First-principles data

With DFT (PBEsol), we obtain for a (110)-oriented surface of CoNiSi2 (P4/mmm, no. 123) (11.8 Å thick) a computed energy band gap of 0.0 eV.
Calculations on a Sb-for-Se substitution in orthorhombic iron diselenide (site fraction 1/16) with MACE-MPA-0 (machine-learned potential) yield a substitution energy E_sub of 0.6 eV.
With HSE06@PBE, we obtain for a (001)-cut slab of HfZrO4 (hafnium zirconate) (thickness ≈ 8 Å, indexed as {101} in the underlying tetragonal cell, Se substituted for the outermost O) a CBM depth below vacuum of 4.3 eV.
With DFT (PBEsol), we obtain for a (100)-oriented surface of NbO4V (P-42_1m, no. 113) (4.7 Å thick) a surface formation energy of 1.1 J m⁻².
Calculations on a Sn-for-Al substitution (next to 1 Al and 3 S) in Al2SSe (P-6m2, no. 187) (site fraction 1/16) with DFT (LDA) (remark: doubtful) yield a computed largest energy gap near the Fermi level of 0.989 eV.
Calculations on a (110)-oriented surface of half-Heusler NbRuSb (F-43m, no. 216) (4.4 Å thick) with revPBE yield a computed energy band gap of 0.0 eV.
With PBE+rVV10L, we obtain for a neutral As vacancy (site 2 of 5) in Al4As5In2N (P3m1, no. 156) (calculated in a cell of 36 atoms) (remark: doubtful) a net spin magnetic moment per cell of 0.125 Bohr magnetons and a largest on-site spin moment of 0.008 Bohr magnetons.
With DFT (LDA), we obtain for a (10-10)-cut slab of CrPtSb2 (thickness ~7 Å, P replacing the outermost Sb atoms) a total magnetic moment per atom of 0.7 Bohr magnetons per atom.
With PET-OMAD-S (machine-learned potential), we obtain for HfN4Zr3 (P-3m1, no. 164) a bulk modulus K of 230 GPa.
With MACE-MPA-0 (machine-learned potential), we obtain for a P-for-S substitution (site 3 of 4) in HfS4Sn (P3m1, no. 156) (site fraction 1/16) (remark: doubtful: it includes the strain energy of another functional's geometry) a substitution energy E_sub of 2.2 eV.
With MACE-MPA-0 (machine-learned potential), we obtain for a (11-20)-oriented surface of C2Cs2Pt (P-3m1, no. 164) (8.6 Å thick) a surface formation energy of 0.3 J m⁻².
With WC, we obtain for GaPO4 (I-4) a computed minimum vertical band gap of 5.100 eV. In experiments on GaPO4 (P3121), the band gap is 7.1 eV.
With hybrid DFT (HSE06), we obtain for a neutral Rb vacancy in Rb4Se4Ti (P-43m, no. 215) (calculated in a cell of 36 atoms) a computed largest energy gap near the Fermi level of 2.686 eV, a computed gap between the highest occupied and lowest unoccupied levels of 0.281 eV, a net spin magnetic moment per cell of 1 Bohr magnetons and a largest on-site spin moment of 0.269 Bohr magnetons.
Calculations on a (11-20)-cut slab of GeTe (germanium(II) telluride) (thickness ~10 Å, Pb replacing the outermost Ge atoms) with RPBE yield a CBM depth below vacuum of 3.6 eV.
With AM05, we obtain for a (001)-oriented surface of rock-salt muriate of potash (18.7 Å thick) an E_vac − E_VBM of 6.2 eV. Experiment gives KCl (Fm-3m) an ionisation energy of 8.72 eV (photoelectric threshold).
With optB88-vdW, we obtain for a sheet of BiCl3 an E_vac − E_VBM of 8.0 eV.
Calculations on B2 cobalt monoaluminide (Pm-3m, no. 221) with vdW-DF-cx yield a density of states within about 0.2 eV of the Fermi energy of 0.410 states/eV per atom.
With PET-OMAD-S (machine-learned potential), we obtain for a Ta-for-Mo substitution in MoO6W (P4mm, no. 99) (site fraction 1/4) a substitution energy E_sub of -1.7 eV.
With PBE+D3(BJ), we obtain for MoSe8Ta3 (P1, no. 1) (remark: doubtful) a density of states within about 0.4 eV of the Fermi energy of 0.565 states/eV per atom.
Calculations on Ba2O2PbSnSr4 (P-4m2, no. 115) with PBE+D3 yield a formation enthalpy of -1.5 eV/atom.
With r2SCAN+D3(BJ), we obtain for a sheet of Sn2Pt2S7Se (Cm) (1 layer) a computed minimum vertical band gap of 2.188 eV.
Calculations on a (11-20)-oriented surface of HgTe2Zn (R3m, no. 160) (4.4 Å thick) with PET-OMat-S+D3(BJ) (machine-learned potential) yield a surface formation energy of 0.3 J m⁻².
Calculations on AsP7Zr4 (Pm, no. 6) with DFT (PBEsol) yield a mass density of 5.474 g cm⁻³, a mean NN distance of 2.594 Å, a lattice constant a of 6.473 Å, a cell parameter along the b axis of 3.504 Å, a cell length c of 8.783 Å and a β (conventional cell) of 90.29 °.
With PBE+D3(BJ), we obtain for a 2D sheet of TaTe2 (tantalum(IV) telluride) (P6_3/mmc, no. 194) (number of layers: 1) a formation enthalpy of -0.2 eV/atom.
With PET-MAD-S 1.6 (machine-learned potential), we obtain for Ti3CN2 (C2/m) a cell volume per atom of 10 Å³ per atom.
With DFT (PBE), we obtain for the (100) surface of InBi (P4/nmm) (7.3 Å film) a work function Φ of 4.0 eV.
With PBE0, we obtain for zinc-blende aluminum monophosphide a computed largest energy gap near the Fermi level of 3.185 eV and a computed gap between the highest occupied and lowest unoccupied levels of 3.185 eV. Experiment gives AlP (F-43m) a band gap of 2.45 eV (300 K).
Calculations on a Sb-for-Te substitution (next to 3 Mo) in MoTe4W (P-6m2, no. 187) (site fraction 1/16) with rev-vdW-DF2 yield a substitution energy E_sub of 1.1 eV.
Calculations on a (100)-oriented surface of InNa3 (I4/mmm, no. 139) (4.8 Å thick) with DFT (PBEsol) yield a work function Φ of 2.7 eV.
With revPBE+D3(BJ), we obtain for Al5As3P2 (Cm, no. 8) (remark: doubtful: it includes the strain energy of another functional's geometry) a formation enthalpy of -0.4 eV/atom.
Calculations on Ni4TiW (C2/m, no. 12) with revPBE yield a density of states within about 0.2 eV of the Fermi energy of 0.607 states/eV per atom.
With DFT (PBEsol), we obtain for GaIn3P4 (Pmm2, no. 25) (+1.5% biaxial strain in the (001) plane) a lattice constant a of 4.134 Å, a cell parameter along the b axis of 8.286 Å and a cell length c of 5.677 Å.